Computed values

We ran PBEsol on a (110)-oriented surface of D03 GaFe3 (4.0 Å film) and found that its surface energy σ is 2.17 J/m2.
When the (0001) surface of akimotoite (MgSiO3) [R-3] (18.3 Å film) is calculated with revTPSS, the electron affinity is 0.76 eV.
We ran PBE on a (11-20)-oriented surface of ordered InP0.8As0.2 [R3m] (8.5 Å film) and found that its ionization energy is 5.16 eV.
When a (0001)-oriented surface of GaAs [R-3m] (20.0 Å film) is calculated with PBEsol+D3, the work function Φ is 4.19 eV. In the lab, GaAs (sphalerite, F-43m) shows a work function of 4.6 eV.
When a (001)-oriented surface of β-TaNO [P21/c] (5.1 Å film) is calculated with LDA, the calculated band gap is 1.87 eV. In the lab, bulk TaNO (P21/c) shows a band gap of 2.29 eV.
We ran GFN1-xTB (tight binding) on a neutral sulfur vacancy (site 2 of 3) in ordered MoS1.5Se0.5 [P-6m2] (36-atom cell) (remark: doubtful: it relaxed to a cell whose proportions differ from the given one's by over 8%) and found that its calculated width of the largest electronic gap close to E_F is 0.363 eV and its calculated HOMO-LUMO gap is 0.363 eV. As measured, MoS1.5Se0.5 (alloy, P63/mmc) has an optical gap of 1.79 eV (1 layer, photoluminescence).
When nitrogen substituting for oxygen in Pd2Zr4O [Fd-3m] (1 in 4) is calculated with PBE, the near-Fermi-level density of states (DOS, window half-width ≈ 0.4 eV) is 0.952 states/eV per atom.
When a (010)-oriented surface of ordered W0.8Mo0.2 [Fmmm] (8.9 Å film) is calculated with optB88-vdW (remark: doubtful: it includes the strain energy of another functional's geometry), the surface energy σ is 3.40 J/m2.